First-principles data

[HSE06@PBE] Sb4Se3Te3 (Cm), sheet, 1 layer (remark: doubtful): electron affinity = 4.35 eV
[WC] Ti₂NbCN₂(110) slab (I4mm), 6.4 Å film (remark: doubtful: it includes the strain energy of another functional's geometry): surface energy σ = 1.73 J/m2
[PBEsol] CaCu2Al2 (I4/mmm), (100) surface, 8.3 Å film: surface energy σ = 1.17 J/m2
[r²SCAN+SOC] Ti2MoAu (Fm-3m), (110) surface, 6.7 Å film: workfunction = 4.45 eV
[LDA] PdIn(001) slab (P2₁3), 5.2 Å film: workfunction = 4.54 eV
[PBEsol] AuCuInSn3 (P3m1), neutral Au vacancy (next to 1 Au, 1 In and 6 Sn), 36-atom cell, from the pure elements: E_f = 0.70 eV
[HSE06] aluminum (P31m) (remark: doubtful): density of states within about 0.4 eV of the Fermi energy = 0.401 states/eV per atom
[HSE06] Ru₂RhAl₃(101̄0) slab (P3̄m1), 10.9 Å film: computed band gap = 0.00 eV
[PBEsol] HgZn2Te3 (Pm), neutral Te interstitial, 24-atom cell, from the pure elements: E_f = 2.17 eV
[r²SCAN] Cu₂Ni₂Zn₄SiGe (P2/m): average distance between Ge and its 6 nearest neighbours = 2.400 angstrom, average distance between Si and its 6 nearest neighbours = 2.344 angstrom
[HSE06] Nb₁₀Ge₇ (P3̄1m), neutral v_Ge defect (6-fold site), 34-atom cell: density of states within about 0.4 eV of the Fermi energy = 0.478 states/eV per atom
[LDA] Au₂Sn(101) slab (I4/mmm), 17.0 Å film (remark: doubtful: it includes the strain energy of another functional's geometry): surface energy σ = 0.84 J/m2
[LDA] Ba₂SrCa (P4mm), neutral Baᵢ defect, 32-atom cell, from the pure elements (remark: doubtful: it includes the strain energy of another functional's geometry): E_f = 1.53 eV
[optPBE-vdW] BaCa6 (R-3): density of states within about 0.2 eV of the Fermi energy = 1.413 states/eV per atom
[r²SCAN] Ta₂VO₆ (P3̄1m), neutral Va_O defect, 27-atom cell: total magnetization of the cell = 9 μB, largest atomic spin magnetic moment = 2.625 μB
[HSE06] LaVO4 (I41/a), (001) surface, 14.8 Å film: computed band gap = 4.62 eV; vs observed: bulk LaVO4 (monoclinic monazite, P21/c): band gap = 3.5 eV (powder)